First-principles data

| compound | symmetry | system | theory | remark | result | lab value |
|---|---|---|---|---|---|---|
| NbBiC$_2$ | R3m, rhombohedral | - | DFT-LDA | - | hole effective mass m$_h$* harmonically averaged over directions 0.628 m_0 | - |
| Sn2SSe3 | P-3m1 | +3% biaxial strain in the (0001) plane, other dimensions held | PBE0@PBE | - | calculated band gap 1.65 eV | - |
| cubic cesium lead bromide | Pm-3m, cubic | uniaxial [110] strain of +2% | GGA-PBE | - | V/N 43.6 A^3/atom | unstrained CsPbBr3 (Pm-3m): volume 40.45 Å³/atom (diffraction) |
| TiHf2NbO8 | P2 | +1.5% uniaxial strain along [010] | GGA-PBEsol | - | a 5.506 angstrom; cell length b 5.642 angstrom; c-axis lattice parameter 5.716 angstrom; mass per unit volume 6.646 g/cc; mean nearest-neighbour distance 1.997 angstrom; minimum first-shell distance around O 1.966 angstrom | - |
| Al$_2$YScO$_6$ | I-42m, tetragonal | - | GGA-PBEsol | without LO-TO splitting | highest phonon wavenumber at q = 0 (without LO–TO splitting) 821 cm^-1 | - |
| Co$_2$PtSnO$_4$ | C2/m, monoclinic | +1.6% equibiaxial strain in (001) | GGA-PBEsol | doubtful | strain energy 5.814 meV per atom | - |
| layered hexagonal aluminum nitride | - | - | GW (G0W0@PBE) | - | calculated E$_g$^dir 4.754 eV | AlN (F-43m): smallest direct gap 5.93 eV (film, spectroscopic ellipsometry) |
| Ti$_4$CoMgO$_8$ | F-43m, cubic | - | MACE-MPA-0 (machine-learned potential) | - | V/N 11.2 A^3/atom | - |
| iron(II) sulfide | P4/nmm, tetragonal | +0.8% equibiaxial strain in (001) | PBE+D3(BJ) | without LO-TO splitting | highest phonon wavenumber at q = 0 (without LO–TO splitting) 413 cm^-1 | - |
| Pt$_2$Co$_3$Si$_{10}$ | I4/mmm, tetragonal | -1.5% equibiaxial strain in (100) | GGA-PBEsol | - | V/N 13.5 A^3/atom | - |
| Si$_5$C | I-4m2, tetragonal | uniaxial [001] strain of +1% | GFN1-xTB (tight binding) | - | V/N 17.9 A^3/atom | - |
| Ni$_2$PdPt$_3$Fe$_2$ | Pmm2, orthorhombic | - | EAM (force field) | - | lowest zone-center optical phonon frequency (negative if imaginary) 85.68 cm^-1 | - |